First-principles data

| crystal | space group | case | method | remark | calculated electronic band gap [eV] | measured |
|---|---|---|---|---|---|---|
| LaPdBi | F-43m, #216 | - | DFT-PBE | - | 0.25 | band gap = 0.05 eV (polycrystal, thermal activation of resistivity above room temperature) |
| SrMg$_3$SiN$_4$ | I4$_1$/a, #88 | at the r2SCAN geometry | DFT-HSE06 | - | 3.76 | band gap = 3.9 eV |
| cubic CsSnCl$_3$ | - | - | revPBE | - | 1.31 | optical gap = 2.83 eV (at room temperature, by diffuse reflectance, on a powder) |
| Ta3N5 | Cmcm | on the r2SCAN structure | DD-RSH-CAM with spin-orbit coupling | - | 2.36 | - |
| rock-salt RbI | - | - | r2SCAN+rVV10, corrected for spin-orbit coupling | - | 4.12 | band gap = 6.1 eV (rocksalt) |
| ZnSeO3 | Pbca | - | B3LYP | - | 5.97 | - |
| MnPS$_3$ | C2/m, #12 | - | optB88-vdW | - | 1.10 | optical gap = 3.0 eV (monoclinic) |
| K2AgIn3Se6 | C2/c | on the r2SCAN+rVV10 structure | DFT-HSE06 | - | 2.10 | - |
| Tl$_2$SnS$_3$ | C2/m, #12 | geometry from r2SCAN plus rVV10 nonlocal correlation | r2SCAN0 | - | 2.24 | band gap = 1.44 eV (indirect) |
| cubic CsPbCl3 | Pm-3m | on the r2SCAN+rVV10 structure | QSGW | - | 4.58 | - |
| spinel Na$_2$WO$_4$ | - | - | DFT-HSE06 | - | 6.71 | - |
| La$_2$O$_2$Te | I4/mmm, #139 | at the r2SCAN geometry | DFT-HSE06 | - | 2.77 | - |
| rutile ZnF2 | P42/mnm | - | AM05 | - | 3.57 | band gap = 7.0 eV |
| sursassite Mn$_2$Al$_3$Si$_3$O$_{11}$(OH)$_3$ | - | - | B3LYP | - | 5.42 | - |
| Pb4Ga4GeS12 | P-421c | - | BEEF-vdW | - | 2.42 | band gap = 2.35 eV (tetragonal, approximate) |
| Na$_7$Co$_2$O$_6$ | C2/c, #15 | - | HSE06+D3 | - | 1.86 | - |
| Cs2AgF4 | Cmce | - | RPBE | - | 0.58 | Cs2AgF4 (phase not stated): optical gap = 2.2 eV (charge-transfer absorption, optical absorption) |
| Ba$_2$YInSe$_5$ | Cmc2$_1$, #36 | geometry from r2SCAN plus rVV10 nonlocal correlation | QSGW | - | 2.96 | band gap = 2.31 eV (powder, diffuse reflectance) |
| Pb2V2O5(SeO3)2 | P-1 | on the r2SCAN structure | r2SCANh | - | 3.41 | Pb2V2O5(SeO3)2 (triclinic): band gap = 2.39 eV |
| rock-salt BaS | Fm-3m | - | DFT-r2SCAN | - | 2.52 | band gap = 3.8 eV (rock salt, indirect) |
| orthorhombic CsPbBr$_3$ | - | - | LAK | it relaxed far from the starting structure | 2.81 | - |
| InI | Cmcm, #63 | geometry from r2SCAN plus rVV10 nonlocal correlation | B3LYP | it relaxed far from the starting structure | 2.04 | - |
| kesterite copper zinc germanium sulfide | I4̄, #82 | - | vdW-DF3-opt2 | - | 0.53 | band gap = 2.25 eV (single crystal, spectroscopic ellipsometry at room temperature) |
| chalcopyrite AgAlS2 | I-42d | on the r2SCAN structure | HISS | - | 3.74 | band gap = 3.13 eV (single crystal, room-temperature gap) |